Computed values

diindium trisulfide (space group #167), (11-20) in-plane biaxial strain of -1%
functional: MACE-MPA-0 (machine-learned potential)
V/N: 22.4 Å3/atom
lab value: unstrained In2S3 (R-3c): volume 21.83 Å³/atom (diffraction)

ordered Sn<sub>0.5</sub>Si<sub>2.5</sub>P<sub>4</sub> (space group #6)
functional: r2SCAN+SOC
remark: doubtful: the cells may differ in a second way, such as a distortion that only some of them made, so their differences needn't come from the stated change
V/N: 22.7 Å3/atom

Bi<sub>3</sub>S<sub>3</sub>O<sub>2</sub> (space group #139), uniaxial strain ∥ [100]: +3%
functional: rVV10
V/N: 21.8 Å3/atom
lab value: unstrained Bi3S3O2 (I4/mmm): volume 20.31 Å³/atom (diffraction)

ordered SrZn<sub>2</sub>Al<sub>0.5</sub>In<sub>0.5</sub>Si (space group #5)
functional: GGA-PBEsol
V/N: 19.8 Å3/atom

TiZr<sub>2</sub> (space group #139)
functional: r²SCAN
V/N: 21.0 Å3/atom

SnCdHg3S5 (space group R3m)
functional: HSE
V/N: 27.3 Å3/atom

NbYN<sub>2</sub> (space group #194)
functional: r2SCAN+SOC
V/N: 12.2 Å3/atom

AgIrTi<sub>2</sub> (space group #123)
functional: HISS+SOC
V/N: 15.7 Å3/atom

YSeO<sub>3</sub>F (space group #11)
functional: r2SCAN+rVV10
V/N: 16.4 Å3/atom

K3In2Br5 (space group I4/mmm)
functional: PET-OMat-S (machine-learned potential)
V/N: 37.6 Å3/atom

YCsTe<sub>2</sub> (space group #164)
functional: GGA-PBEsol
V/N: 38.3 Å3/atom

Ni<sub>3</sub>Co (space group #166)
functional: r²SCAN
V/N: 10.5 Å3/atom

AlGaTeS<sub>2</sub> (space group #36)
functional: r2SCAN+D3(BJ)
V/N: 22.8 Å3/atom

primitive-mixed CuAu copper zinc tin sulphide
functional: GGA-PBEsol
V/N: 19.4 Å3/atom
lab value: Cu2ZnSnS4 (I-4): volume 20.02 Å³/atom (293 K, diffraction)

VTiZr<sub>4</sub>N<sub>6</sub> (space group #156)
functional: r²SCAN
V/N: 11.1 Å3/atom

InYSe<sub>2</sub> (space group #166)
functional: GGA-PBEsol
V/N: 27.2 Å3/atom

Ge<sub>2</sub>NiCl<sub>6</sub> (space group #147)
functional: rVV10
V/N: 24.2 Å3/atom

Tl<sub>2</sub>CaI<sub>4</sub> (space group #12)
functional: optB88-vdW
remark: doubtful: it relaxed to a cell whose proportions differ from the given one's by over 8%
V/N: 39.3 Å3/atom

ordered GaP<sub>0.5</sub>Sb<sub>0.5</sub> (space group #160), (0001) in-plane biaxial strain of +1.2%
functional: GGA-PBEsol
V/N: 24.6 Å3/atom

ScLa<sub>3</sub>O (space group #221)
functional: WC
V/N: 25.6 Å3/atom

AlRhCl<sub>6</sub> (space group #5)
functional: rVV10
V/N: 22.4 Å3/atom

TiTaW6 (space group Amm2)
functional: HSE
V/N: 16.0 Å3/atom

TiTaSi (space group #63)
functional: r2SCAN+rVV10
V/N: 15.7 Å3/atom

Hg<sub>2</sub>Cd<sub>3</sub>MgTe<sub>6</sub> (space group #156)
functional: HISS+SOC
V/N: 34.4 Å3/atom

C3A (space group #139), under an applied pressure of 6 GPa
functional: PET-OMAD-S (machine-learned potential)
V/N: 11.0 Å3/atom
lab value: Ca3Al2O6 (Pm-3m) at ambient pressure: volume 13.43 Å³/atom (diffraction)

Hf<sub>2</sub>La<sub>4</sub>Ca<sub>2</sub>ON (space group #139)
functional: PET-OMat-S (machine-learned potential)
V/N: 25.4 Å3/atom

Sr2CuO4 (space group I4/mmm)
functional: r2SCAN+rVV10
V/N: 12.8 Å3/atom

AgYCaSrSe<sub>4</sub> (space group #10), (001) in-plane biaxial strain of +1.6%
functional: r²SCAN
V/N: 26.8 Å3/atom

Co2MnAl (space group P4/mmm)
functional: SevenNet-0 (machine-learned potential)
V/N: 12.0 Å3/atom

CaSr<sub>2</sub>Ba<sub>3</sub>F<sub>6</sub> (space group #12)
functional: HSE
V/N: 27.9 Å3/atom

AlNiRuNb (space group #119), under an applied pressure of 8 GPa
functional: PET-OMat-S (machine-learned potential)
V/N: 13.8 Å3/atom

CuSrBaO<sub>2</sub>Se (space group #139)
functional: GGA-PBEsol
V/N: 18.5 Å3/atom